When Hf2Pd3Pt3 (Fmmm) is calculated with DFT (r2SCAN), the volume is 15.9 Å³ per atom. When MoCu4Al3 (P4/mmm) is calculated with SevenNet-0 (machine-learned potential), the volume is 13.3 Å³ per atom. When ordered CdS0.25Te0.75 (I-42m) is calculated with PET-MAD-S 1.6 (machine-learned potential), the volume is 32.5 Å³ per atom. We ran PET-MAD-S 1.6 (machine-learned potential) on InBN2 (P-4m2) (at a pressure of 3 GPa) and found that its volume is 9.8 Å³ per atom. When MgTiN2 (R-3m) (at a pressure of 1.5 GPa) is calculated with DFT (LDA), the volume is 9.4 Å³ per atom. We ran PET-OMat-S+D3(BJ) (machine-learned potential) on Cd5S2SeTe2 (I-4m2) and found that its volume is 29.5 Å³ per atom. We ran hybrid DFT (HSE06) on Sc2Zr3Zn2 (R3m) and found that its volume is 20.9 Å³ per atom. We ran DFT-PBEsol on CaPbSe2 (P4/mmm) and found that its volume is 27.0 Å³ per atom. When Hf2ZrIn3 (Cmmm) is calculated with HISS, the volume is 21.5 Å³ per atom. When HfMo3N4 (I4/mmm) is calculated with DFT-PBEsol, the volume is 10.3 Å³ per atom. When Ga2SnPbSe2 (R3m) is calculated with rVV10 (remark: doubtful: the cells may differ in a second way, such as a distortion that only some of them made, so their differences needn't come from the stated change), the volume is 27.6 Å³ per atom. When MnIr (Pmma) is calculated with DFT-PBEsol (remark: not the ground state; doubtful), the volume is 12.2 Å³ per atom. Measurements on MnIr (P4/mmm) find a volume of 13.53 Å³/atom (diffraction). We ran DFT-PBEsol on Sc6P3TeSe2 (C2/m) and found that its volume is 19.7 Å³ per atom. We ran EAM (force field) on MoCo3Al2 (P4/mmm) (remark: doubtful: it relaxed to a cell whose proportions differ from the given one's by over 8%) and found that its volume is 13.8 Å³ per atom. When beta-Ga2O3 (C2/m) is calculated with DFT (LDA), the volume is 10.4 Å³ per atom. Experimentally, it has a volume of 10.44 Å³/atom (273 K, diffraction). We ran optB86b-vdW on t-HfO2 and found that its volume is 11.0 Å³ per atom. Measurements on HfO2 (P21/c) find a volume of 11.53 Å³/atom (diffraction). We ran DFT (r2SCAN) on FeTl3 (P42/mnm) and found that its volume is 25.0 Å³ per atom. When BaCu2HfS4 (I222) (uniaxially strained by -2.4% along [100]) is calculated with AM05, the volume is 22.9 Å³ per atom. When Rh2NiIn4 (I4/mmm) is calculated with r2SCAN+rVV10, the volume is 17.8 Å³ per atom. When CuAu-ordered Ga0.5Al0.5N (P-4m2) (at a pressure of 7.5 GPa) is calculated with r2SCAN+D3(BJ), the volume is 10.5 Å³ per atom. We ran vdW-DF-C09 on RbAuF6 (R-3) and found that its volume is 15.2 Å³ per atom. We ran PET-OMAD-S (machine-learned potential) on ordered Si0.5Sn0.5 (P-6m2) ((0001) biaxial strain, ε = -2%) and found that its volume is 26.1 Å³ per atom. We ran MACE-MPA-0 (machine-learned potential) on ordered Mg0.6Zn0.4O (C2/m) ((010) biaxial strain, ε = -1.5%) and found that its volume is 9.7 Å³ per atom. When Be3CdZn2S6 (P3m1) is calculated with DFT (r2SCAN), the volume is 17.8 Å³ per atom.